r²SCAN predicts that tetragonal YNbO₄ in I4₁/a, #88 (biaxial ε_∥ = +0.8%, (001) plane) has a volume of 12.5 Å³ per atom. As measured, unstrained YNbO4 (C2/c) has a volume of 12.22 Å³/atom (diffraction).
PET-OMat-S (machine-learned potential) gives rock-salt ZrN in Fm-3m a volume of 12.1 Å³ per atom. In the lab, it shows a volume of 11.99 Å³/atom (diffraction).
OFR2 predicts that Ag2 In1 Sc3 in P4/mmm, #123 has a volume of 20.3 Å³ per atom.
HSE predicts that Hf1 P4 Sr2 Zr1 in P2/m, #10 has a volume of 22.8 Å³ per atom.
CHGNet 0.3.0 (machine-learned potential) gives B2 Ge1 Mg1 N4 in I-42m, #121 a volume of 8.6 Å³ per atom.
r²SCAN gives Ga4 Hf1 V2 in I4/mmm, #139 a volume of 15.1 Å³ per atom.
r²SCAN predicts that AlGaN2 in P4/nmm (2 + 2 superlattice) has a volume of 8.8 Å³ per atom.
HSE predicts that Al4 La4 S1 Se1 in C2/m, #12 has a volume of 26.0 Å³ per atom.
PET-OMat-S (machine-learned potential) predicts that Ca1 Cu2 O4 in I4₁/a, #88 has a volume of 11.3 Å³ per atom.
GGA-PBEsol gives InS in Pnnm (-1% biaxial strain in the (100) plane) a volume of 23.1 Å³ per atom. Measurements on unstrained InS (Pnnm) find a volume of 23.29 Å³/atom (diffraction).
vdW-DF3-opt2 gives Hf1 S2 in P6₃mc, #186 a volume of 22.1 Å³ per atom.
Stillinger-Weber (force field) gives Hg1 Se3 Te2 Zn4 in Imm2, #44 a volume of 26.0 Å³ per atom.
PET-OMat-S (machine-learned potential) gives MgPd2Cu in Fm-3m a volume of 14.6 Å³ per atom.
PET-OMAD-S (machine-learned potential) gives In1 Mg2 Y3 in P-3m1, #164 a volume of 26.0 Å³ per atom.
BEEF-vdW gives Ag1 Ga2 Li1 Se4 in I-42m, #121 a volume of 25.1 Å³ per atom.
SevenNet-0 (machine-learned potential) predicts that Zr2Mo2CN in P2/m has a volume of 14.4 Å³ per atom.
BEEF-vdW gives Cs2 H2 S1 Se1 in Pm, #6 a volume of 35.3 Å³ per atom.
GGA-PBEsol gives Ge1 Si5 in P3m1, #156 (biaxial ε_∥ = -2.25%, (0001) plane) a volume of 19.7 Å³ per atom.
GGA-PBEsol gives NiPt5Cu4Ga2 in C2/m a volume of 13.2 Å³ per atom.
PET-OMat-S (machine-learned potential) predicts that Hf2 Mo1 P5 Ta2 in P-6m2, #187 has a volume of 16.4 Å³ per atom.
MACE-MPA-0 (machine-learned potential) gives Al1 Nb1 in P6₃/mmc, #194 a volume of 17.3 Å³ per atom.
SevenNet-0 (machine-learned potential) gives C2 Ge1 Sc6 Si1 in Fm-3m, #225 (biaxial ε_∥ = +1.6%, (001) plane) a volume of 17.5 Å³ per atom.
r²SCAN-L predicts that Ir1 Pt1 Ru1 V1 in Pmmm, #47 has a volume of 14.1 Å³ per atom.
N12 predicts that Cd1 In2 O6 Zn2 in R3m, #160 (5 GPa) has a volume of 12.9 Å³ per atom.
r²SCAN+D3(BJ) predicts that Hf1 I6 Ru1 in P-31m, #162 (biaxial ε_∥ = -1.5%, (0001) plane) has a volume of 35.2 Å³ per atom.
r²SCAN+rVV10 predicts that Cu1 Pt1 in Pmma, #51 has a volume of 13.3 Å³ per atom.
GGA-PBEsol gives Br1 Cs1 I5 In2 Y1 in P1, #1 a volume of 45.5 Å³ per atom.
r²SCAN gives α-Ti in P6₃/mmc, #194 a volume of 17.3 Å³ per atom. In experiments on it, the volume is 17.66 Å³/atom (diffraction).
LDA predicts that ZnBiI in Cmcm has a volume of 34.1 Å³ per atom.
r²SCAN predicts that Al1 B1 N2 in P-4m2, #115 (5 GPa) has a volume of 7.9 Å³ per atom.
r²SCAN gives Be3 Mg1 O4 in Cm, #8 a volume of 8.1 Å³ per atom.
r²SCAN gives CdHg2Zn2Se5 in R3m (+1.2% biaxial strain in the (0001) plane) a volume of 27.0 Å³ per atom.